Computed values

CoAu5, slab cut parallel to the (101) plane, ≈11-Å-thick layer, film plane {331} in the underlying cubic frame, outermost Au exchanged for Zn by DFT-HSE06 => theoretical band gap E_g 0.0 eV
ordered Y3In0.75Al0.25 (P4/mmm, No. 123), neutral antisite indium on the yttrium sublattice (site 5 of 5), 32-atom simulation cell by r²SCAN+D3(BJ) => DOS within ~0.4 eV of E_F 1.066 states/eV per atom
ordered HfSi0.5Ge0.5O4 (I-4m2, No. 119) by DFT-PBEsol => c33 474.7 GPa, c44 98.27 GPa, Poisson's ratio from the Hill-averaged bulk and shear moduli 0.306, polycrystalline longitudinal sound velocity 7.013 km s⁻¹, transverse elastic wave velocity in the polycrystal 3.706 km s⁻¹, elastic Debye temperature θ_D 552.9 K
TiTaC (P3m1, No. 156) by DFT-PBEsol => minimum optical phonon frequency ω_min at the Γ point (imaginary modes negative) 168.8 cm-1
Ga3AlN3As (Cm), Cd substituting for Al (site 1 of 2), 1 in 4 by DFT-HSE06 (remark: doubtful: it includes the strain energy of another functional's geometry) => ΔE_sub 2.8 eV
Ta2Sn4Pt2PSe15 (Cm), close pair by r²SCAN+rVV10 => DOS within ~0.4 eV of E_F 0.288 states/eV per atom
Y3GaS6 (Cmc21, No. 36), zinc atom occupying a gallium lattice site, site fraction 1/4 by DFT-r2SCAN => theoretical maximum bandgap in the neighbourhood of the Fermi energy 2.405 eV, theoretical HOMO-LUMO gap 0.000 eV [experimental value: undoped Y3GaS6 (Cmc21): band gap 2.88 eV (powder, optical absorption edge)]
MgZn2O3 (Amm2, No. 38), manganese atom occupying a zinc lattice site (site 3 of 4), site fraction 1/8 by optB88-vdW => theoretical maximum bandgap in the neighbourhood of the Fermi energy 0.469 eV, theoretical HOMO-LUMO gap 0.000 eV [experimental value: MgZn2O3 (alloy, P63mc): band gap 3.99 eV (film, optical transmission)]
tellurium trioxide (TeO3) (R-3c, No. 167), tantalum atom occupying a tellurium lattice site, site fraction 1/8 by TASK => total magnetic moment per cell 0.998 μ_B, maximum local spin moment 0.054 μ_B
TiIrPdCu (F-43m, No. 216), (110)-oriented surface, t_film = 6.4 Å by HSE12s (remark: doubtful: it includes the strain energy of another functional's geometry) => surface energy per unit area 2.0 J/m^2
nickel disulfide (NiS2) (Pnnm, No. 58) by DFT-r2SCAN => cell parameter a 4.576 Å, cell length b 5.583 Å, c 3.505 Å, density 4.555 g cm⁻³, mean nearest-neighbor separation 2.159 Å, minimum distance between any two atoms 2.074 Å [experimental value: NiS2 (vaesite, pyrite type, Pa-3): density 4.45 g/cm³ (X-ray density from cell)]
Y3Al (Pm-3m, No. 221), (311)-oriented surface, t_film = 8.5 Å by DFT-r2SCAN => mean nearest-neighbor separation 3.128 Å, vertical distance between the film's topmost and bottommost nuclei 7.294 Å, minimum distance between any two atoms 2.986 Å
MgPd3O6 (Cmmm, No. 65), neutral oxygen vacancy defect (3-fold site), 40-atom supercell, elemental reference states by DFT (LDA) (remark: doubtful: it includes the strain energy of another functional's geometry) => ΔE_f 2.8 eV
RaPtBr6 (R-3m, No. 166) by DFT-PBEsol => harmonic mean of the directional hole effective masses 1.200 m_0
Pb3CdSeTe3 (Cm), (010) surface, 8.8 Å film by HISS => theoretical band gap E_g 1.6 eV
Ga6AlSb7 (P1, No. 1), zinc atom occupying a gallium lattice site (site 5 of 6), site fraction 1/12 by DFT-PBEsol => cell parameter a 4.314 Å, cell length b 9.677 Å, c 10.57 Å, average distance from the impurity site to the 4 nearest atoms 2.600 Å, volumetric strain based on volume per atom -0.504 %
RbLiSnF6 (P312, No. 149) by SevenNet-l3i5 (machine-learned potential) (remark: without LO-TO splitting) => maximum zone-center phonon frequency (no LO-TO splitting) 513 cm-1
NbVF6 (Fm-3m, No. 225), hafnium atom occupying a niobium lattice site, site fraction 1/4 by r²SCAN+rVV10 (remark: not the ground state) => ΔE_sub -4.4 eV
CsYMnBr6 (P312), (11-20) surface, 7.0 Å film by DFT-PBEsol => electron affinity χ 4.1 eV
Zr3C2 (Immm, No. 71) by PET-OMat-S (machine-learned potential) => isotropic shear modulus μ (Hill approximation) 108.5 GPa, polycrystalline Young's modulus (Hill) 263.4 GPa, Poisson's ratio from the Hill-averaged bulk and shear moduli 0.214, polycrystalline longitudinal sound velocity 6.883 km s⁻¹, transverse elastic wave velocity in the polycrystal 4.151 km s⁻¹, elastic Debye temperature θ_D 545.6 K
ZrV4Mo (F-43m, No. 216), neutral zirconium vacancy defect, 24-atom supercell, elemental reference states by DFT-HSE06 (remark: doubtful: it includes the strain energy of another functional's geometry) => ΔE_f 5.6 eV
InAlBSb3 (Imm2) by HISS => mean atomic volume 27 A^3/atom
MnNi2Al4 (R-3m, No. 166), copper atom occupying a nickel lattice site, site fraction 1/8 by DFT-r2SCAN => DOS within ~0.4 eV of E_F 0.437 states/eV per atom, spin polarization near E_F -31.32 %, total magnetic moment per cell 10.19 μ_B, maximum local spin moment 2.917 μ_B
IrIn2 (I4/mcm, No. 140) by DFT-PBEsol => bulk modulus K 115 GPa